Calculated properties

Slack's formula on r2SCAN's elastic constants run on tetragonal zircon BiVO₄ (I4₁/amd) finished: lattice thermal conductivity at 300 K by Slack's formula = 1.7 W/(m K); vs expt.: BiVO4 (C2/c): thermal conductivity 1.74 W/(m K) (polycrystal, 96% dense, 295 K, laser flash diffusivity with DSC heat capacity)
GGA-PBEsol run on ordered Hg₀.₇₅Cd₀.₂₅Te (P-43m), temperature: 300 finished: share of the heat-carrying phonons' scattering that is by four-phonon collisions at 300 K by the Boltzmann equation in PBEsol = 46.3 %, free path beyond which half of the heat is carried at 300 K by the Boltzmann equation in PBEsol = 49.9 nm
at 0 K, r2SCAN+rVV10 run on Mg₂Sn₂AsP₃ (C2) finished: largest clamped Pockels coefficient r = 3.58 pm/V, clamped n³r in the best direction = 87.8 pm/V, largest clamped n³r over the permittivity along the field = 8.01 pm/V
r2SCAN, from the optical spectrum run on Ba₆Ti₇Ta₉O₄₂ (P3), wavelength: 633, thickness: 10 finished: plasma energy of the free electrons = 1.02 eV
r²SCAN run on NiCuAl (P4mm) finished: energy of formation = -0.39 eV/atom
r2SCAN+U run on NiPt3O6 (Pbam) finished: net moment = 0.00 μB/atom
Eliashberg theory (on r2SCAN's linear response, with PBEsol's spin-orbit correction) run on Y₂Bi₂O (C2/m) finished: Sommerfeld coefficient γ in r2SCAN, with any correction for spin-orbit coupling = 3.40 mJ/(mol K²), superconducting temperature by anisotropic Eliashberg theory in r2SCAN, with any correction for spin-orbit coupling = 0.0 K, electron-phonon coupling λ = 0.31, superconducting temperature by isotropic Eliashberg theory in r2SCAN, with any correction for spin-orbit coupling = 0.0 K, product of λ and the phonons' mean square energy in r2SCAN, with any correction for spin-orbit coupling = 78 meV², logarithmic mean energy of the phonons that couple in r2SCAN, with any correction for spin-orbit coupling = 9.9 meV
r2SCAN+U run on Ti₂V₄O₉ (P-3c1) finished: energy of formation = -2.79 eV/atom
r2SCAN+DMFT at 600 K with no U on the anions run on YIr₂O₆ (P-31m) (remark: as a metal, which may be false) finished: weight of the conductivity under 0.5 eV by DMFT, as a share of the bands' = 94 %, daylight transmittance of a 10 nm film by DMFT = 86.7 %, solar absorptance of a metal's flat surface by DMFT = 71 %, absorption coefficient at 633 nm by DMFT = 4.5 per μm, reflectance at 633 nm by DMFT = 7 %, paramagnet's gap in DMFT's optics = 0.0 eV
r²SCAN run on Ti₃C₂N (Immm) finished: volume = 9.9 Å³/atom
HSE run on S (R-3) finished: calculated band gap = 2.92 eV; vs expt.: S (Fddd): band gap 2.6 eV (300 K)
r2SCAN, for one domain at 0 K run on CdAlAsSe (R3m) finished: size of the longitudinal piezoelectric coefficient d along c = 2.0 pC/N